Calculations on rhombohedral Ti3Li3SbTe4 in R3m, No. 160 with r2SCAN yield a shear modulus of elasticity of 24 GPa and a Young's modulus of 60 GPa. Calculations on monoclinic GaYO3 in C2/c, No. 15 with r2SCAN yield a magnetic moment per atom of 0.00 μB per atom. With r2SCAN, we obtain for orthorhombic OsKCs2O6 in Fmm2, No. 42 a D_calc of 5.25 g/cm³ and a crystal binding energy relative to isolated atoms of 4.16 eV/atom. With r2SCAN, we obtain for orthorhombic ZrK2Rb2Po4 in Pbcn, No. 60 a calculated band gap of 2.33 eV. Calculations on rock-salt YO with r2SCAN yield an average volume per atom of 13.8 Å3/atom. As measured, GeS2 (I-42d) has a volume of 22.88 Å³/atom (diffraction). Calculations on orthorhombic GeS2 in Pnma, No. 62 with r2SCAN+rVV10 yield an average volume per atom of 23.1 Å3/atom. Calculations on the (10-10) surface of Cr2GeC MAX phase in P63/mmc with PBEsol yield a work function φ of 4.36 eV. Calculations on inverse spinel Al2NiO4 in Imma, No. 74 with r2SCAN+U yield a calculated min. direct gap of 2.99 eV. With r2SCAN, we obtain for orthorhombic AgIr2Cr in Pmma, No. 51 a D_calc of 15.52 g/cm³, a decomposition energy ΔEd (compound minus competing phases) of 42 meV atom⁻¹, a crystal binding energy relative to isolated atoms of 5.30 eV/atom and a N(EF) of 0.67 per eV per atom. Calculations on the (0001) surface of Ta2AsTe2 in R-3m with PBEsol yield a work function φ of 4.42 eV. Calculations on the hexagonal Hg2Ti(0001) surface in P6/mmm, No. 191 with r2SCAN+D4 yield a surface energy per unit area of 1.04 J/m^2. With r2SCAN, we obtain for monoclinic Ta2Zr5La3 in Pm, No. 6 an average volume per atom of 26.9 Å3/atom. Calculations on orthorhombic GaMn3N in Cmcm, No. 63 with r2SCAN yield a D_calc of 6.72 g/cm³, a decomposition energy ΔEd (compound minus competing phases) of -14 meV atom⁻¹, a crystal binding energy relative to isolated atoms of 3.87 eV/atom and a N(EF) of 0.29 per eV per atom. Calculations on monoclinic MoAg2K8S8 in C2, No. 5 with r2SCAN yield a D_calc of 2.39 g/cm³, a decomposition energy ΔEd (compound minus competing phases) of 37 meV atom⁻¹ and a crystal binding energy relative to isolated atoms of 3.25 eV/atom. Calculations on monoclinic Ta3TiN6 in C2, No. 5 (compare: mixture) with BEEF-vdW yield an E_f (BEEF-vdW) of -1.058 eV/atom, a BEEF-vdW ensemble standard deviation of the formation energy of 0.220 eV/atom, an uncertainty in the energy above the competing-phase mixture of 15 meV atom⁻¹ and a fraction of ensemble samples in which its formation from the competing phases is energetically favourable of 0.00 %. With r2SCAN, we obtain for orthorhombic RhFe3Y2Ge4 in Ibam, No. 72 an average volume per atom of 16.9 Å3/atom. With r2SCAN, we obtain for rhombohedral Mg3TeO6 in R-3, No. 148 a bulk modulus K of 137 GPa. Calculations on NaLa2Sb3O11 in Pn-3 with r2SCAN yield an E_form of -2.29 eV/atom. With r2SCAN, we obtain for cubic Cu3O4 in Fm-3m, No. 225 a magnetic moment per atom of 0.14 μB per atom. With r2SCAN+rVV10, we obtain for orthorhombic SnMgAsP in I212121, No. 24 an E_form of -0.40 eV/atom. Measurements on Co3O4 (Fd-3m) find a Curie-Weiss temperature of -115 K (spinel). Calculations on cubic Co3O4 in Fd-3m, No. 227 (transition: Néel) with r2SCAN+U fit to orders yield a Néel temperature in the mean-field approximation from a fit to the energies of magnetic configurations of 62 K, a θCW (fit to energies of magnetic configurations) of -74 K, a magnon bandwidth W from a fit to the energies of magnetic configurations of 16 meV and a spin-wave velocity vsw from exchange constants fitted to different magnetic orders of 5.8 km s⁻¹. Calculations on monoclinic RhYLa2O6 in Pc, No. 7 with r2SCAN+rVV10 yield a magnetic moment per atom of 0.00 μB per atom. With r2SCAN, we obtain for monoclinic Al4Ni3NaO12 in C2/m, No. 12 an average volume per atom of 10.4 Å3/atom. With r2SCAN, we obtain for the rhombohedral Re3B(01-12) surface in R-3c, No. 167 a surface energy per unit area of 2.36 J/m^2. In the lab, MnLiAs (P4/nmm) shows a Néel temperature of 374 K. With HSE06 fit to orders, Monte Carlo, we obtain for tetragonal MnLiAs in P4/nmm, No. 129 (remark: classical, and 448 K with the quantum factor) a Néel point from a fit to magnetic orders with the HSE06 hybrid functional of 320 K. Calculations on the rhombohedral SrGe4(10-11) surface in R-3m, No. 166 with r2SCAN yield a work function φ of 3.72 eV. Calculations on orthorhombic Ga3O2N in Cmce, No. 64 with r2SCAN yield a D_calc of 5.41 g/cm³ and a crystal binding energy relative to isolated atoms of 4.51 eV/atom. Calculations on GeMoO4 in P213 with r2SCAN yield an average volume per atom of 16.0 Å3/atom. Calculations on CsBi5Co6O17 in C2 with r2SCAN+rVV10 yield a calculated band gap of 0.33 eV. With r2SCAN+rVV10, we obtain for triclinic Co3Mn4SiO16H3 in P1, No. 1 an E_form of -1.79 eV/atom. With r2SCAN, we obtain for the orthorhombic Ni3MoTi4(111) surface in Pmm2, No. 25 (nonmagnetic calculation) (remark: perhaps lowered by a distortion) a surface energy per unit area of 1.81 J/m^2. With r2SCAN+rVV10, we obtain for Cu5SeS4 in R-3m a D_calc of 5.00 g/cm³, a decomposition energy ΔEd (compound minus competing phases) of 21 meV atom⁻¹, a crystal binding energy relative to isolated atoms of 3.82 eV/atom and a N(EF) of 0.74 per eV per atom.